Simulation summary

When the neutral Pb_Se defect in a sheet of PbSnSSe (supercell of 36 atoms) is calculated with DFT (LDA), the geometric thickness (center to center of the outermost atoms) is 3.767 Å, the average outward displacement of the defect's nearest neighbors is -0.084 Å and the maximum atomic displacement in the host lattice is 0.379 Å.
We ran PBE0@PBE on dicesium tin hexaiodide(1 1 1) (space group #225) (13.9 Å slab) and found that its calculated VBM–CBM gap is 1.93 eV.
We ran DFT-PBEsol on ordered Ta₀.₅Nb₀.₅N (space group #25) and found that its E_form is -1.37 eV/atom.
When the neutral As_Fe defect in As₂FeAlO₆ (space group #160) (supercell of 40 atoms) is calculated with DFT-PBEsol, the net μ_spin per cell is 15 μB and the largest atomic spin magnetic moment is 3.957 μB.
We ran DFT-PBE on PdPt₅Si₃(1 0 0) (space group #5) (18.4 Å slab) and found that its workfunction is 5.21 eV.
When ordered In₀.₂Al₀.₈Sb(112̄0) (space group #160) (8.9 Å slab) is calculated with DFT-r2SCAN, the ionization potential is 5.04 eV.
We ran MACE-MPA-0 (machine-learned potential) on the C_N defect in InTi₂N MAX phase (1 of 8 replaced) and found that its ΔE_sub is 1.53 eV.
When the (11-20) surface of AlBAs2 (space group R3m) (9.3 Å film) is calculated with DFT-HSE06, the calculated min. direct gap is 1.564 eV.
When the Bi_Ge defect (3-fold site) in GeSiCSn (space group #160) (1 of 8 replaced) is calculated with DFT-PBE, the ΔE_sub is 1.29 eV.
We ran DFT-PBEsol on the neutral Va_Sn defect in SnPb₂I₆ (space group #164) (supercell of 36 atoms) (remark: doubtful: the moment doesn't fit the electron count, so bands are partly filled on this k-mesh) and found that its net μ_spin per cell is 1.557 μB and its largest atomic spin magnetic moment is 0.101 μB.
We ran DFT-PBE on Y₂AsPO₈ (space group #119) and found that its static dielectric constant κ is 10.3.
When Pd₃PtSi₄ (space group #36) is calculated with DFT-r2SCAN, the a-axis length is 7.005 Å, the cell parameter along the b axis is 12.14 Å, the lattice constant c is 5.592 Å, the density is 8.755 g/cm³, the average nearest-neighbor distance ⟨dNN⟩ is 2.434 Å and the mean separation ⟨d⟩ between silicon and its 8 closest neighbors is 2.587 Å.
We ran DFT-PBE on the neutral Va_Zr defect in ordered Zr₀.₂₅Ti₀.₇₅Si (space group #36) (32-atom simulation cell, with respect to the elemental phases) and found that its energy of formation is 3.39 eV.
We ran DFT-PBEsol on the neutral Al_Cu defect in fluorite-type CuAl₂ (supercell of 24 atoms) and found that its DOS near EF (about ±0.4 eV) is 0.268 states/eV per atom.
When the neutral Va_In defect in indium gallium zinc oxide (space group #160) (28-atom simulation cell, with respect to the elemental phases) is calculated with PET-OMat-S (machine-learned potential), the energy of formation is 8.13 eV.
We ran DFT-PBE on tetragonal yttrium oxide chloride (space group #129) and found that its atomic volume is 17.2 Å³/atom. Experimentally, it has a volume of 16.75 Å³/atom (diffraction).
When the Ga_Hg defect in mercury(II) telluride (space group #154) (1 of 12 replaced) is calculated with DFT-PBE, the lattice constant c is 10.53 Å, the mean dopant-site bond length (CN = 2) is 2.676 Å and the change in average atomic volume is -2.708 %.
When AlNiY(101̄0) (space group #189) (12.1 Å slab) is calculated with WC (remark: doubtful: it includes the strain energy of another functional's geometry), the surface energy σ is 1.81 J/m².
We ran DFT-PBEsol on a neutral Pd-on-Ni antisite in PdNi2 (space group P-3m1) (27-atom cell) and found that its average outward displacement of the defect's nearest neighbors is 0.041 Å and its maximum atomic displacement in the host lattice is 0.077 Å.
When the neutral Va_Ir defect in IrRhO₄ (space group #65) (supercell of 24 atoms) is calculated with WC, the DOS near EF (about ±0.4 eV) is 0.661 states/eV per atom.
When ordered Mg₀.₂₅Zn₀.₇₅O(112̄0) (space group #156) (4.8 Å slab) is calculated with DFT (LDA), the average nearest-neighbor distance ⟨dNN⟩ is 1.880 Å, the distance between the top and bottom atomic planes of the slab is 3.236 Å and the separation of the closest pair of atoms is 1.838 Å.
We ran DFT-PBEsol on ordered LiGaSi₀.₂₅Ge₀.₇₅ (space group #215) and found that its longitudinal sound speed in the polycrystalline material is 5.019 km s⁻¹, its aggregate shear-wave velocity VS is 3.013 km s⁻¹ and its Debye temperature derived from elastic moduli is 382.4 K.
We ran DFT-PBEsol on Ba2Mg (space group I4/mcm) and found that its a-axis length is 8.897 Å and its lattice constant c is 7.182 Å.
When ordered Hf₀.₅Ti₀.₅N (space group #12) is calculated with PET-MAD-S 1.6 (machine-learned potential), the Voigt–Reuss–Hill shear modulus is 141.3 GPa, the E_VRH is 351.9 GPa, the ν_VRH is 0.245, the longitudinal sound speed in the polycrystalline material is 6.505 km s⁻¹, the aggregate shear-wave velocity VS is 3.781 km s⁻¹ and the Debye temperature derived from elastic moduli is 567.1 K.